First-principles data

At the DFT-r2SCAN level, cubic spinel Cr2CdO4 shows a net magnetization of 0.86 μB per atom.

At the DFT-r2SCAN level, Ag3MnFe2O6 (P-3m1) shows a net magnetization of 0.00 μB per atom.

According to SCAN, MnFePt6 (P4/mmm) (+0.8% biaxial strain in the (100) plane) has a net magnetization of 1.16 μB per atom.

According to DFT (LDA), Ni6PtMn (P4/mmm, No. 123) has a net magnetization of 0.64 μB per atom.

According to DFT (LDA), MnFe (P4/nmm) (+1.5% biaxial strain in the (001) plane) has a net magnetization of 1.44 μB per atom.

According to DFT-PBEsol, AgAuNi2 (P2/m, No. 10) has a net magnetization of 0.19 μB per atom.

According to PBE0, CaFe2O4 (I41/amd) has a net magnetization of 0.00 μB per atom.

According to PBE+U, Mn2Ni2SrO8 (R-3, No. 148) has a net magnetization of 0.00 μB per atom.

According to DFT-PBEsol, Co4B3 (C2/c, No. 15) (pressurized to 10 GPa) has a net magnetization of 0.10 μB per atom.

At the DFT-PBEsol level, Ru2CaSrO6 (I-42m, No. 121) (biaxially strained by -2.4% in the (001) plane, cell otherwise fixed) shows a net magnetization of 0.31 μB per atom.

According to PBE+U, Fe3InO6 (C2/m, No. 12) has a net magnetization of 0.00 μB per atom.

At the PBE+D3(BJ) level, VTiS4 (P-3m1, No. 164) ((0001) biaxial strain, ε = -0.8%) shows a net magnetization of 0.09 μB per atom.

At the PBE+U level, FeCdBO4 (Pnma, No. 62) shows a net magnetization of 0.00 μB per atom.

According to DFT (LDA), Fe3Rh2Co3Ga2 (P4mm) has a net magnetization of 1.35 μB per atom.

At the LDA (VWN) level, L12 Fe3Pt (Pm-3m) shows a net magnetization of 1.87 μB per atom. As measured, Fe0.75Pt0.25 (alloy, Fm-3m) has a saturation moment per atom of 2.2 μB (magnetization).

According to DFT-PBE, FeAu2Ni (P4/mmm) (on the lattice of FePt2Ni) has a net magnetization of 0.94 μB per atom.

According to WC, FePtNi2 (P4mm) has a net magnetization of 1.10 μB per atom.

At the rVV10 level, WReSe2Te2 (P3m1) shows a net magnetization of 0.11 μB per atom.

At the DFT-PBE level, CoMgO3 (R-3, No. 148) shows a net magnetization of 0.20 μB per atom.

At the DFT-PBE level, Fe4MgAs10 (R3m, No. 160) shows a net magnetization of 0.44 μB per atom.

According to DFT-PBE, AsNi2SbO6 (R3m) (on the lattice of AsMn2SbO6) has a net magnetization of 0.20 μB per atom.

According to rSCAN, MnCoB8 (P2/m) (+3% biaxial strain in the (001) plane) has a net magnetization of 0.17 μB per atom.

According to DFT-PBE, MnCuSeTe (Cm, No. 8) has a net magnetization of 0.00 μB per atom.

According to DFT-PBEsol, Co2Fe2BC (Pm, No. 6) (+1.5% strain applied along the [100] axis) has a net magnetization of 0.71 μB per atom.